First-principles data

Q: What does DFT-r2SCAN give for Co4PdMn in Cm?
A: The calculated electronic band gap is 0.00 eV.

Q: What does DFT-r2SCAN give for Hg₂GaBi₅ in Cm (remark: doubtful: it relaxed to a cell whose proportions differ from the given one's by over 8%)?
A: The calculated electronic band gap is 0.00 eV.

Task: estimate the DFT-HSE06 result for MnS₂ in R-3m.
Answer: calculated electronic band gap 0.51 eV
As measured, MnS2 (Pa-3) has a band gap of 2.0 eV (approximate value quoted from Zhou et al.).

Task: estimate the DFT (LDA) result for VAl₂ in I4/mmm (remark: not the ground state).
Answer: calculated electronic band gap 0.00 eV

Task: estimate the rev-vdW-DF2 result for PbZrO3 in Pbam.
Answer: calculated electronic band gap 2.87 eV

Task: estimate the DFT-r2SCAN result for MgTe in P4₂/mnm (+0.5% uniaxial strain along [100]) (remark: doubtful: the k-points may have missed a band edge, or a crossing of bands).
Answer: calculated electronic band gap 3.08 eV
As measured, unstrained MgTe (F-43m) has a band gap of 3.67 eV (2 K).

Q: What does DFT-HSE06 give for RbCrTeO₆ in P312 (at 10 GPa)?
A: The calculated electronic band gap is 2.57 eV.

Task: estimate the r²SCAN+D3(BJ)+SOC result for ReSnTeS₂Se in Cm (+3% biaxial strain in the (010) plane).
Answer: calculated electronic band gap 0.00 eV

Q: What does r²SCAN+D3(BJ) give for C2H7N3O2 in P-1?
A: The calculated electronic band gap is 4.01 eV.

Q: What does DFT-PBEsol give for Na₂Mg₂AsP in P-4m2 (on the lattice of Na2Cd2AsP)?
A: The calculated electronic band gap is 1.12 eV.

Task: estimate the DFT-HSE06 result for CaMnF₆ in R-3 (remark: doubtful: it relaxed to a cell whose proportions differ from the given one's by over 8%).
Answer: calculated electronic band gap 5.52 eV

Task: estimate the PBEsol+DMFT result for FePd2Ag in P4/mmm.
Answer: calculated electronic band gap 0.00 eV

Q: What does r²SCAN+D3(BJ) give for C₆H₉N₃S₂ in P2₁?
A: The calculated electronic band gap is 2.21 eV.

Q: What does DFT-HSE06 give for Rh6PdCu in C2/m (+1.5% biaxial strain in the (001) plane)?
A: The calculated electronic band gap is 0.00 eV.

Task: estimate the rVV10 result for TiSHCl in R3m (-0.8% biaxial strain in the (0001) plane).
Answer: calculated electronic band gap 1.22 eV

Task: estimate the DFT-r2SCAN result for Ag₂GeSSe₂ in Cmc2₁ (+2.4% biaxial strain in the (001) plane).
Answer: calculated electronic band gap 0.55 eV

Task: estimate the DFT-HSE06 result for CoAu₂CuSn₄ in P3m1.
Answer: calculated electronic band gap 0.00 eV

Q: What does TASK give for BaGeO₃ in R-3m (on the lattice of BaSiO3)?
A: The calculated electronic band gap is 4.48 eV.

Task: estimate the DFT-PBEsol result for WTi₂Mo₂C₅ in R3m.
Answer: calculated electronic band gap 0.00 eV

Task: estimate the DFT-PBEsol result for La3Cu3Sb4 in I-43d.
Answer: calculated electronic band gap 0.23 eV

Q: What does GW (G₀W₀@PBEsol) give for wurtzite AlP in P63mc (-1.5% biaxial strain in the (0001) plane)?
A: The calculated electronic band gap is 2.71 eV.
As measured, unstrained AlP (phase not stated) has a band gap of 2.5 eV (indirect, at low temperature).

Task: estimate the r²SCAN-L result for Hf₃ZrC₂S₂ in P-6m2 (P-6m2 order with 15% unlike pairs).
Answer: calculated electronic band gap 0.00 eV

Q: What does DFT-HSE06 give for C11b Cr₂Al in I4/mmm (-2% uniaxial strain along [100])?
A: The calculated electronic band gap is 0.00 eV.

Q: What does DFT-HSE06 give for YNi₃Si₂ in P6/mmm (on the lattice of YRh3Si2)?
A: The calculated electronic band gap is 0.00 eV.

Task: estimate the CAM-B3LYP result for C₄S₆ in P2₁/c.
Answer: calculated electronic band gap 5.04 eV

Task: estimate the vdW-DF result for TiCo₆Ge₆ in P6/mmm (-1.5% uniaxial strain along [0001]).
Answer: calculated electronic band gap 0.00 eV

Q: What does HSE06+D3(BJ) give for C₄H₈I₄Sn in P-42₁c (at 3 GPa)?
A: The calculated electronic band gap is 3.99 eV.

Task: estimate the DFT-PBEsol result for InAl₅SbAs₅ in P3m1 (at 4 GPa).
Answer: calculated electronic band gap 0.60 eV

Task: estimate the DD-RSH-CAM+SOC result for Ca₄SbBr₅ in C2/m.
Answer: calculated electronic band gap 3.09 eV

Task: estimate the WC result for TaTiC in R3m.
Answer: calculated electronic band gap 0.00 eV

Q: What does HSE06+D3(BJ) give for HfTiPt₂S₈ in P2/m?
A: The calculated electronic band gap is 1.24 eV.

Task: estimate the DFT-HSE06 result for Ni₃Ir₂PtCu₉ in Cm.
Answer: calculated electronic band gap 0.00 eV